InGaAsSb [Pmm2] | optB88-vdW (remark: doubtful: it includes the strain energy of another functional's geometry) | enthalpy of formation -0.14 eV atom⁻¹
GeSi3 [Cmcm], +1.5% uniaxial strain along [001] | WC | calculated energy gap 0.34 eV
WSSe, 2D form | HSE06@PBE | calculated direct band gap 2.131 eV
L12 InPt<sub>3</sub> [Pm-3m, No. 221] | PBEsol+SOC | calculated energy gap 0.00 eV; vs experiment: band gap 0 eV (Cu3Au type, a metal, no gap)
rock salt silver iodide | r²SCAN | calculated energy gap 1.15 eV; vs experiment: AgI (wurtzite, P63mc): band gap 2.8 eV (300 K)
calcium zirconate (CaZrO<sub>3</sub>) [Pm-3m, No. 221], in the unit cell of CaTiO<sub>3</sub> | GGA-PBE (remark: doubtful) | reciprocal of the direction-averaged inverse hole effective mass 0.567 mₑ
hollandite-type Ir<sub>4</sub>KO<sub>8</sub> [I4/m, No. 87], +2% strain along the [001] axis, no transverse cell relaxation | GGA-PBE | mean nearest-neighbour (NN) spacing 2.084 Å | shortest center-to-vertex distance in the Ir coordination polyhedron 1.977 Å | distance from iridium to the furthest atom in its first coordination sphere 2.095 Å
SnVSe4 [Pc] | GGA-PBEsol | magnetic moment per atom 0.17 μ_B/atom
ε-iron | r²SCAN (remark: doubtful) | elastic constant C<sub>13</sub> 164.9 GPa | elastic constant C<sub>33</sub> 658.0 GPa | elastic constant C<sub>44</sub> 181.7 GPa | Voigt-Reuss-Hill Poisson ratio ν<sub>VRH</sub> 0.244 | polycrystalline longitudinal sound velocity 7.880 km s⁻¹ | shear sound speed (polycrystalline) 4.585 km s⁻¹; vs experiment: Fe (Im-3m): longitudinal speed of sound 5960 m/s, or 5.96 km/s (298 K, Armco iron), transverse speed of sound 3240 m/s (298 K, Armco iron); Fe (α, Im-3m): Poisson's ratio 0.28 (293 K)
ScGaN<sub>2</sub> [R3m, No. 160] | GGA-PBEsol | density 4.618 g cm⁻³ | mean nearest-neighbour (NN) spacing 1.988 Å | a-axis lattice constant 3.305 Å | unit-cell edge length c 16.27 Å | ⟨d⟩ from the Sc site to its 4 NNs 2.062 Å
PtIrPd<sub>2</sub>Ge<sub>4</sub> [Pm, No. 6] | GGA-PBEsol | density of states N(E) averaged over approximately E<sub>F</sub> ± 0.2 eV 0.288 states/eV per atom
W<sub>2</sub>VTa [Pmmm, No. 47] | GGA-PBEsol | density of states N(E) averaged over approximately E<sub>F</sub> ± 0.2 eV 0.877 states/eV per atom | mean carrier speed at the Fermi energy 5.111 10⁵ m/s
InCuO [C2/m] | GGA-PBEsol | density of states N(E) averaged over approximately E<sub>F</sub> ± 0.4 eV 0.205 states/eV per atom
GaInN<sub>2</sub> [Cm, No. 8] | HSE06@PBE | calculated energy gap 1.29 eV; vs experiment: In0.5Ga0.5N (alloy, wurtzite, P63mc): band gap 1.75 eV (film, 295 K, optical absorption)
In2AsSb [P3m1], at 1.5 GPa | GGA-PBEsol | mean atomic volume 30.2 Å³/atom
La<sub>4</sub>B<sub>2</sub>N<sub>5</sub> [C2/m, No. 12] | GGA-PBEsol | density of states N(E) averaged over approximately E<sub>F</sub> ± 0.4 eV 0.142 states/eV per atom
lanthanum aluminate (LaAlO<sub>3</sub>) [I4/mcm, No. 140], pressurized to 2 GPa | GGA-PBEsol | density 6.653 g cm⁻³ | mean nearest-neighbour (NN) spacing 2.016 Å | shortest interatomic distance involving Al 1.892 Å; vs experiment: LaAlO3 (rhombohedral perovskite, R-3c) at ambient pressure: density 6.51 g/cm³
Zr<sub>2</sub>Se<sub>3</sub>S, 2D form, biaxially strained in plane by +3% | MS2 (remark: doubtful) | VBM depth below vacuum 6.29 eV
Al<sub>2</sub>CoRu [P4/mmm, No. 123] | SevenNet-0 (machine-learned potential) | frequency of the lowest Γ-point optical mode (negative values denote imaginary frequencies) 116.9 cm⁻¹
AlOsBa<sub>2</sub>O<sub>6</sub> [Fm-3m, No. 225] | TPSS (remark: not the ground state) | magnetic moment per atom 0.30 μ_B/atom
HfSrCO [R3m, No. 160], -1.6% equibiaxial strain in (0001) | HSE06@PBE | calculated energy gap 1.67 eV
CoRuB<sub>2</sub> [P2<sub>1</sub>/m, No. 11], in the unit cell of FeCoB<sub>2</sub> | GGA-PBEsol | density of states N(E) averaged over approximately E<sub>F</sub> ± 0.2 eV 0.714 states/eV per atom
CsCl-type ruthenium monosilicide [Pm-3m, No. 221] | GGA-PBEsol (remark: without LO-TO splitting) | highest optical phonon frequency at Γ 236 cm⁻¹
PbAu<sub>2</sub>PSb [Amm2, No. 38] | SevenNet-l3i5 (machine-learned potential) | mean atomic volume 26.5 Å³/atom